Calculated properties

Measurements on unstrained Cs2PtCl6 (Fm-3m) find an optical gap of 2.16 eV (powder). caesium hexachloroplatinate (Cs2PtCl6) (No. 225) (+1.5% strain along [001], no Poisson relaxation) was studied in GGA-PBE, where its computed Eg^dir equals 2.019 eV.

CsK3Cl4 (Pm-3m) (+1.6% biaxial strain in the (001) plane, other dimensions held) was studied in HSE06 hybrid DFT, where its computed Eg^dir equals 5.706 eV.

HfSiC2 (No. 160) was studied in WC, where its computed Eg^dir equals 1.213 eV.

As measured, Mg0.5Zn0.5O (alloy, P63mc) has a band gap of 4.5 eV (film). Within DFT-LDA, ordered Mg0.5Zn0.5O (No. 166) (uniaxial strain ∥ [0001]: -3%) is found to have a computed Eg^dir of 3.112 eV.

ordered MgS0.75Te0.25 (No. 156) was studied in r2SCAN meta-GGA, where its computed Eg^dir equals 1.892 eV.

Within revPBE, In3GaO6 (R3) is found to have a computed Eg^dir of 1.321 eV.

Within GGA-PBE, HfGe3O8 (No. 71) is found to have a computed Eg^dir of 1.350 eV.

Within DFT-LDA, AlTlSe2 (No. 140) (under biaxial strain of +1.5% in the (100) plane) is found to have a computed Eg^dir of 0.229 eV.